Calculated properties

Formula	Space group	System	expt.	Theory	Remark	Result
FeBi2TiO6	R-3, #148	under biaxial strain of -1.5% in the (0001) plane	-	DFT (r2SCAN)	-	strain component in the direction normal to (0001) 1.004 %
AgZr2Hf	P4/mmm, #123	-	-	OFR2	-	average DOS within approximately ±0.2 eV of the Fermi level 0.805 states/eV per atom; mean Fermi speed 2.794 10⁵ m/s
Mg2PbO4	C2/m	-	-	mTASK	-	strong-absorption edge at α = 10 × 10⁴ cm⁻¹ 3.629 eV; optical reflectivity at a wavelength of 589 nm 10.52 %; refractive index n (λ = 589 nm) 1.960; optical extinction coefficient at a wavelength of 589 nm 0.000; refractive index n (λ = 193 nm) 1.628; optical extinction coefficient at a wavelength of 193 nm 0.521
In4PdNi2	R-3m, #166	-	-	SevenNet-0 (machine-learned potential)	-	elastic tensor component C44 32.53 GPa; VRH Poisson's ratio 0.386; longitudinal wave speed cL in a polycrystal 3.845 km/s; transverse acoustic velocity vT in polycrystalline form 1.655 km/s; Debye temperature (elastic) 206.9 K
Zn4Mg4S7Se	P3m1, #156	under biaxial strain of +1.5% in the (10-10) plane	-	DFT (PBEsol)	-	volume per atom 21.6 Å^3/atom
C18H10Cl2O2Se2	P-1, #2	at 2 gigapascals	-	HSE06+D3	doubtful	direction-averaged hole mass mh (harmonic mean) 4.077 mₑ
GeIBr	C2/m	-	-	rev-vdW-DF2	-	direction-averaged hole mass mh (harmonic mean) 0.699 mₑ
GaAl5Sb5As	P1, #1	-	-	RS-DDH+SOC	-	computed electronic band gap 1.18 eV
CaCuO2	Cmmm	+3% biaxial strain in the (010) plane	-	r2SCAN+D3(BJ)	-	volume per atom 12.1 Å^3/atom
CuUGe	P-6m2, #187	-	-	optPBE-vdW	-	average DOS within approximately ±0.2 eV of the Fermi level 2.284 states/eV per atom; mean Fermi speed 0.770 10⁵ m/s; DOS spin polarization near EF 81.65 %; maximum atom-resolved spin moment 2.394 μB
mercury(I) bromide	I4/mmm, #139	-	volume = 30.00 Å³/atom (diffraction)	r2SCAN+rVV10	-	volume per atom 30.2 Å^3/atom
naphthalene (C10H8)	-	at 1 gigapascals	-	r2SCAN+rVV10	-	electron effective mass 2.73 mₑ
GaFeI6	Cm, #8	at 1 gigapascals	-	DFT (LDA)	-	net magnetization 0.62 Bohr magnetons per atom
Co7V3	C2/m, #12	under biaxial strain of -1% in the (100) plane	-	MEAM (force field)	-	volume per atom 11.2 Å^3/atom
GaInAsSb	P4/mmm, #123	at 0.5 gigapascals	-	DFT (LDA)	-	volume per atom 22.3 Å^3/atom
Ga3In5N8	C2/m, #12	-	-	SevenNet-l3i5 (machine-learned potential)	-	E_form 0.23 eV per atom
ε-NbN	P63/mmc	at 1.5 GPa	-	TM	-	average DOS within approximately ±0.2 eV of the Fermi level 0.528 states/eV per atom
C2H4Sb4	Cc, #9	-	-	HSE06+D3	doubtful	direction-averaged hole mass mh (harmonic mean) 0.720 mₑ
zinc diphosphate	P21/c, #14	-	-	DFT (r2SCAN)	-	electron effective mass 0.43 mₑ
InGaMgO4	R3m	-	-	r2SCANh	-	computed lowest direct band-gap energy E_dir 3.666 eV
GaV3Y4O12	P-1, #2	constrained to the Y4Al3GaO12 lattice	-	DFT (PBEsol)	-	net magnetization 0.30 Bohr magnetons per atom
C17H22B10	P-1, #2	at 0.5 gigapascals	C17H22B10 (P-1) at ambient pressure: volume = 9.63 Å³/atom (293 K, diffraction)	r2SCAN+D3(BJ)	doubtful: the cell isn't fully relaxed	volume per atom 8.7 Å^3/atom
orthorhombic UB2C	-	-	-	mBEEF	-	average DOS within approximately ±0.2 eV of the Fermi level 1.073 states/eV per atom
MoScMg2O6	C2/m, #12	-	-	MACE-MPA-0 (machine-learned potential)	-	volume per atom 11.5 Å^3/atom